First-principles data

crystal	space group	case	observed	functional	remark	ionisation energy [eV]
CuBiOTe	P4/nmm	(100) surface, 8.0 Å film	-	PBE+D3	-	3.8
ε-GaTe	P-6m2	2D slab, 2-layer	GaTe (C2/m): ionisation energy = 4.95 eV	GGA-PBE	-	4.9
chalcopyrite CdGeP2(110) surface	I-42d	4.0 Å thin film	-	r²SCAN	-	5.8
Mg5Se2Te3(100) surface	C2/m	4.6 Å thin film	-	r²SCAN	-	5.6
hafnium selenide (HfSe2)	-	2D slab	-	TPSS	-	5.5
tungsten molybdenum oxide (WMoO6)	Pmc21	2D slab, 1-layer	-	LAK	doubtful	9.2
MgCdSSe(11-20) surface	R3m	8.4 Å thin film	-	GGA-PBE	-	6.2
SrFCl(11-20) surface	P63/mmc	6.2 Å thin film	-	GGA-PBEsol	-	6.2
Mo4Se5S3	Cm	2D slab, 2-layer	-	rev-vdW-DF2	doubtful	5.3
gallium aluminum arsenide (Ga4AlAs5)	Cm	(010) facet, 4.0 Å thin film	-	HSE06@PBE	-	5.7
GaAlN2	P3m1	(11-20) surface, 7.8 Å film	-	HSE06@PBE	-	6.5
3R-MoS2	-	2D slab, 5-layer	MoS2 (2H monolayer, P63/mmc): ionisation energy = 6.02 eV (monolayer, UPS)	LDA	doubtful	5.2